When tetragonal Mg2SbI (#122) is calculated with HSE06 hybrid DFT, the calculated least direct gap is 2.44 eV. We ran r2SCAN+rVV10 on tetragonal GaTiSbO6 (#102) and found that its calculated least direct gap is 2.12 eV. We ran r2SCAN meta-GGA on cubic Tl2MnF6 (#216) and found that its calculated least direct gap is 0.30 eV. We ran r2SCAN+U on Fe2VO5 (C2/c) and found that its calculated least direct gap is 1.12 eV. We ran HSE06 hybrid DFT on cubic Mg4B6O13 (#217) and found that its calculated least direct gap is 6.97 eV. We ran r2SCAN meta-GGA on monoclinic CuMgGe3N5 (#4) and found that its calculated least direct gap is 1.12 eV. We ran r2SCAN+U on tetragonal LaTiO3 (#127) and found that its calculated least direct gap is 0.93 eV. As measured, LaTiO3 (orthorhombic perovskite, Pbnm, Pnma) has a band gap of 0.2 eV. When BeInAlSiN4 (Pc) is calculated with HSE06 hybrid DFT, the calculated least direct gap is 4.31 eV and the density is 4.73 g/cm³. We ran HSE06 hybrid DFT on SrCdI4 (Cmcm) and found that its calculated least direct gap is 3.42 eV. We ran HSE06 hybrid DFT on monoclinic Al2SiO5 (#12) and found that its calculated least direct gap is 7.28 eV. In experiments on Al2SiO5 (Pnma), the band gap is 9.1 eV (single crystal, XPS valence edge plus core-level electron energy loss onset). When orthorhombic Co2MnO5(OH) (#31) is calculated with HSE06 hybrid DFT, the calculated least direct gap is 1.44 eV. We ran r2SCAN meta-GGA on orthorhombic Sr5P2O2 (#65) and found that its calculated least direct gap is 1.51 eV. When orthorhombic Cs3SI (#62) is calculated with HSE06 hybrid DFT, the calculated least direct gap is 2.11 eV. When monoclinic Y2CrZrO6 (#14) is calculated with HSE06 hybrid DFT, the calculated least direct gap is 2.14 eV. We ran r2SCAN+rVV10 on triclinic HfSiF8 (#2) and found that its calculated least direct gap is 6.17 eV. When rhombohedral InGaSe2 (#160) is calculated with HSE06 hybrid DFT, the calculated least direct gap is 1.27 eV. When cubic Cu3ZnO4 (#218) is calculated with r2SCAN+rVV10, the calculated least direct gap is 0.83 eV. We ran HSE06 hybrid DFT on BaSn(BO3)2 (R-3) and found that its calculated least direct gap is 6.03 eV, its calculated band gap with spin-orbit coupling is 5.73 eV, its density is 4.80 g/cm³ and its energy above competing phases is -17 meV/atom. When La2FeS4 (C2/m) is calculated with r2SCAN+rVV10, the calculated least direct gap is 0.40 eV. We ran HSE06 hybrid DFT on Al3O4(OH) (Cc) and found that its calculated least direct gap is 7.96 eV. We ran r2SCAN+rVV10 on trigonal Cd3SeS2 (#164) and found that its calculated least direct gap is 0.96 eV. When tetragonal K2ReCl2F4 (#139) is calculated with r2SCAN meta-GGA, the calculated least direct gap is 1.99 eV. We ran HSE06 hybrid DFT on BiGaO3 (Pcca) and found that its calculated least direct gap is 3.17 eV. We ran HSE06 hybrid DFT on CaMnBeP2 (P-3m1) and found that its calculated least direct gap is 1.39 eV.